At the vdW-DF-cx level, 1T-hafnium ditelluride (P-3m1) shows a P-wave velocity of 2.76 km/s, a transverse elastic wave velocity of 1.70 km/s and a θ<sub>D</sub> of 179 K.
In the lab, Rh2Ho (Fd-3m) shows a = 7.426 Å (C15 Cu2Mg type). According to rVV10, cubic Laves phase Rh<sub>2</sub>Ho has an a of 7.579 Å.
When LaNiC2 (Amm2) is measured, the Debye temperature is 445 K (orthorhombic Amm2, calorimetric, low-temperature specific heat). According to B3LYP, lanthanum nickel carbide (LaNiC<sub>2</sub>) (Amm2) has a θ<sub>D</sub> of 471 K.
As measured, Ca (Fm-3m) has a C44 of 16 GPa. According to GGA-PBEsol, fcc calcium (Fm-3m) has a single-crystal elastic constant C33 of 22.8 GPa, a single-crystal elastic constant C44 of 12.2 GPa and a single-crystal elastic constant C66 of 12.2 GPa.
Experiment gives BiOI (P4/nmm) a volume of 24.16 Å³/atom (diffraction). At the HSE level, tetragonal bismuth oxide iodide (remark: it relaxed far from the starting structure) shows a volume per atom of 29.3 Å3/atom.
When Na2SiO3 (Cmc21) is measured, a = 10.43, b = 6.02, c = 4.81 Å (diffraction, on the paper's own axes). At the revPBE+D3 level, sodium metasilicate (Na<sub>2</sub>SiO<sub>3</sub>) (Cmc2<sub>1</sub>) shows an a of 10.517 Å, a b-axis lattice constant of 6.085 Å and a lattice parameter c of 4.816 Å.
At the r2SCAN0 level, Rb2CuVS4 (Fddd) (on the r2SCAN+rVV10 structure) shows a theoretical band gap E<sub>g</sub> of 3.21 eV.
As measured, As4S3 (Pnma) has a bulk modulus of 17 GPa (dimorphite, static compression). According to vdW-DF3-opt2, dimorphite (As4S3) (Pnma) has a bulk modulus K of 12 GPa.
Experiment gives LaC2 (I4/mmm) a = 3.934, c = 6.572 Å (CaC2 type, 297 K, neutron diffraction). At the AM05 level, tetragonal LaC2 (I4/mmm) shows an a of 3.896 Å and a lattice parameter c of 6.531 Å.
In the lab, ScPO4 (I41/amd) shows an optical gap of 7.5 eV (powder, exciton peak in VUV luminescence excitation spectrum). At the r2SCAN0 level, zircon-type scandium phosphate shows a theoretical band gap E<sub>g</sub> of 7.92 eV.
Experiment gives Au2Y (I4/mmm) a formation enthalpy of -253.8 kJ/mol (high-temperature direct synthesis calorimetry). At the rev-vdW-DF2 level, Au<sub>2</sub>Y (I4/mmm) shows a formation energy from the elements of -0.92 eV/atom.
Measurements on PdTi (Pmma) find a = 4.55 Å (powder, X-ray diffraction, on the paper's own axes). At the LAK level, B19 PdTi (Pmma) shows an a of 4.567 Å, a b-axis lattice constant of 2.886 Å and a lattice parameter c of 4.959 Å.
At the r2SCAN+rVV10 level, cubanite (Fe<sub>2</sub>CuS<sub>3</sub>) shows a G (polycrystalline average) of 24.9 GPa, a tensile modulus (isotropic) of 67.0 GPa, a ν<sub>iso</sub> of 0.346, a single-crystal elastic constant C11 of 116 GPa, a single-crystal elastic constant C12 of 49.2 GPa and a single-crystal elastic constant C13 of 51.0 GPa.
Experimentally, SrGa2S4 (Fddd) has a band gap of 4.4 eV (orthorhombic). According to r2SCANh, strontium thiogallate (SrGa<sub>2</sub>S<sub>4</sub>) (Fddd) (at the r2SCAN geometry) has a theoretical band gap E<sub>g</sub> of 3.92 eV.
In experiments on Bi2O3 (P21/c), the formation enthalpy is -574 kJ/mol (monoclinic, 298 K). At the r2SCAN+D4 level, α-bismuth(III) oxide (P2<sub>1</sub>/c) shows a formation energy from the elements of -1.34 eV/atom.
In the lab, In2O3 (Ia-3) shows a volume of 12.94 Å³/atom (diffraction). At the PBE+D3 level, bixbyite indium(III) oxide (Ia-3) shows a volume per atom of 13.4 Å3/atom.